formula, symmetry, system, functional, result, experiment
Al₂O₃ (aluminum oxide), P6₁, (101̄1) surface plane, r2SCAN, γ_surf 1.47 J/m2, Al2O3 (phase not stated): mean surface energy = 0.905 J/m² (polycrystal)
rutile-type osmium dioxide, -, -, r2SCAN, total magnetic moment per atom 0.00 μB/atom, -
CaSO₄ (calcium sulphate), P3₁21, -, r2SCAN, cell volume per atom 12.5 Å³ per atom, CaSO4 (Cmcm): volume = 12.76 Å³/atom (diffraction)
Ti₃Cr₂Ga₃O, P6₃/mcm, "double counting: fixed, bands: pbesol, kelvin: 600", "PBEsol+DMFT at 600 K with a fixed double counting, paramagnetic", charge gap of the paramagnetic DMFT solution 0.0 eV; m*/m_band (DMFT) 1.58; Sommerfeld coefficient γ per formula unit from DMFT 31.8 mJ/(mol K²); local magnetic moment at long times in dynamical mean-field theory 0.79 μ_B; equal-time local moment from DMFT 2.28 μ_B, -
Ca₂Sc₂O₅, Cmcm, -, HSE06, calculated band gap Eg 4.90 eV, -
LiMn₂Si₄B₂₄, P1, -, r2SCAN, bulk modulus 173 GPa, -
CrTa₁₇N₉, Cm, (110) surface plane, r2SCAN, γ_surf 3.09 J/m2, -
Mg₂V₃S₅, P6̄m2, -, r2SCAN, ΔHf -1.44 eV atom⁻¹, -